Calculations on BiTeO₄ [Cc] with DFT-r2SCAN yield a formation energy of -1.23 eV per atom.
With r²SCAN+U, we obtain for Fe₉Ti₇O₂₄ [P1] a formation energy of -2.47 eV per atom.
Calculations on In₁₅CrSe₁₆S₈ [Cm] with r²SCAN+rVV10 yield a formation energy of -0.60 eV per atom.
Calculations on Sc₂BiSe [P6₃/mmc] with DFT-r2SCAN yield a formation energy of -1.31 eV per atom.
With DFT-r2SCAN, we obtain for SrNiSn4 [Cmcm] a formation energy of -0.30 eV per atom.
With r²SCAN+rVV10, we obtain for AgPb4O4Cl [P4/n] a formation energy of -1.16 eV per atom.
With r²SCAN+U, we obtain for YIG [Ia3̄d] a formation energy of -2.58 eV per atom. In the lab, Y3Fe5O12 (Ia-3d) shows a formation enthalpy of -4980 kJ/mol (cubic garnet, powder, 298 K, oxide melt drop solution calorimetry).
With r²SCAN+D4, we obtain for cinnabar (mercury sulfide) [P3₂21] a formation energy of -0.25 eV per atom. Measurements on it find a formation enthalpy of -58.2 kJ/mol (α (cinnabar), 298 K).